Computed values

* Ga4AlN3P2(11-20) surface (R3m), t_film = 3.4 Å: PBEsol average nearest-neighbour interatomic distance 1.958 angstrom, film thickness (nucleus to nucleus) 2.879 angstrom, separation of the closest pair of atoms 1.781 angstrom
* Ba2ZrSi2O8 (P4bm): LDA calculated energy band gap 4.31 eV
* SnO, sheet: PBE+D3(BJ) ionization potential (IP) 5.43 eV
* wurtzite MgTe (P63mc), Br substituting for Te, under -0.5% of biaxial strain in the (0001) plane, 1 in 18: SevenNet-l3i5 (machine-learned potential) substitution energy -0.40 eV
* ilmenite-type LiNbO3 (R-3), (0001) surface, 9.4 Å film: PBE electron affinity (EA) 2.89 eV; vs lab value: LiNbO3 (R3c): electron affinity = 1.5 eV
* SnSiO4 (P-421m), (100) surface, 9.1 Å film: LDA electron affinity (EA) 5.93 eV
* CoNi2Si6(100) surface (Immm), t_film = 7.6 Å: PBEsol workfunction 4.98 eV
* Sc3InN4 (R-3m): PBEsol atomic volume 11.5 A^3/atom
* Hf3VSi4Ge4 (C222): LAK calculated energy band gap 0.00 eV
* WMoTe4 (P-6m2), Al incorporated on the Mo sublattice, 1-in-4 replacement: rev-vdW-DF2 (remark: doubtful: the moment doesn't fit the electron count, so bands are partly filled on this k-mesh) net spin magnetisation per cell 2.336 μ_B, maximum local spin moment 0.393 μ_B
* cuprite red copper oxide: rigid-ion Morse (force field) atomic volume 13.0 A^3/atom; vs lab value: volume = 12.96 Å³/atom (diffraction)
* AlInN2 (R3m): PET-MAD-S 1.6+D3(BJ) (machine-learned potential) atomic volume 12.8 A^3/atom
* NiSi2 (Fm-3m), (110) surface, 11.5 Å film: RPBE (remark: doubtful: it includes the strain energy of another functional's geometry) surface energy σ 0.84 J/m2
* iridium ditelluride(110) surface (C2/m), t_film = 9.3 Å: PBE workfunction 4.91 eV; vs lab value: IrTe2 (P-3m1): work function = 5.3 eV (single crystal, (001) face, 298 K, photoemission secondary-electron edge)
* Ga2AsBi(11-20) surface (R3m), t_film = 4.2 Å: PBEsol surface energy σ 0.38 J/m2
* zinc-blende InSb (F-43m), (110) surface, 7.0 Å film: PBE calculated smallest valence-to-conduction band gap at the same k-point 0.782 eV; vs lab value: bulk InSb (zincblende, F-43m): band gap = 0.18 eV (298 K)
* W3Ge2Si4 (C2/m), (100) surface, 11.9 Å film: PBEsol average nearest-neighbour interatomic distance 2.506 angstrom, film thickness (nucleus to nucleus) 11.36 angstrom, separation of the closest pair of atoms 2.343 angstrom
* ZrGeTe4(110) surface (Cmc21), t_film = 11.5 Å: LDA ionization potential (IP) 4.93 eV
* SnSi7 (Pm), neutral Si vacancy defect (site 6 of 14), 32-atom host supercell, Sn-rich regime: WC (remark: doubtful: it includes the strain energy of another functional's geometry) defect formation enthalpy ΔHf 2.11 eV
* Hf2ZrC3(001) surface (Immm), t_film = 9.8 Å: PBE DOS near EF (about ±0.2 eV) 0.341 states/eV per atom
* Mo6C5 (C2/m), P incorporated on the C sublattice (site 2 of 3), 1-in-15 replacement: PET-OMAD-S (machine-learned potential) substitution energy 1.41 eV
* W6Cr7(10-11) surface (R-3m), t_film = 8.2 Å: PBE (remark: doubtful) surface energy σ 3.38 J/m2
* spinel Fe2MnO4 (Fd-3m): PBE (remark: not the ground state; doubtful) atomic volume 10.9 A^3/atom; vs lab value: volume = 10.96 Å³/atom (diffraction)
* CuPt-ordered GaAlAs2(11-20) surface, t_film = 16.0 Å: PBE ionization potential (IP) 5.04 eV
* Sn4CuAu3 (P-3m1): r2SCAN (remark: doubtful: it includes the strain energy of another functional's geometry) enthalpy of formation -0.12 eV per atom
* Fe8PbSbAs2 (I4mm): rSCAN magnetic moment per atom 1.75 μB/atom
* KLaTi2O6 (P4/mmm), Hf incorporated on the La sublattice, 1-in-4 replacement: r2SCAN (remark: doubtful: the cell's symmetry or starting geometry may have kept it from a lower structure) substitution energy 3.36 eV
* β-lithium orthophosphate (Pmn21): PBEsol cell parameter a 6.097 angstrom, length of lattice vector b 5.229 angstrom, cell length c 4.842 angstrom, mass density 2.491 g cm⁻³, average nearest-neighbour interatomic distance 1.693 angstrom, average bond length from P to its 4 closest atoms 1.554 angstrom; vs lab value: a = 6.13, c = 4.87 Å (powder X-ray diffraction, on the paper's own axes), density = 2.48 g/cm³ (lithiophosphate, X-ray)
* kesterite Ag2ZnSiSe4(100) surface, t_film = 15.0 Å: PBE electron affinity (EA) 4.67 eV
* PdAu (R-3m): PBE (remark: doubtful) DOS near EF (about ±0.4 eV) 0.614 states/eV per atom
* FeB-type manganese monoboride(001) surface (Pnma), t_film = 8.1 Å: rev-vdW-DF2 DOS near EF (about ±0.2 eV) 0.671 states/eV per atom, spin polarization near EF 30.14 %, maximum local spin moment 2.173 μ_B
* La2PI2 (P-3m1): PBE+D3(BJ) cell parameter a 4.277 angstrom, cell length c 10.80 angstrom, mass density 5.459 g cm⁻³, average nearest-neighbour interatomic distance 3.072 angstrom, average interlayer distance d 10.80 angstrom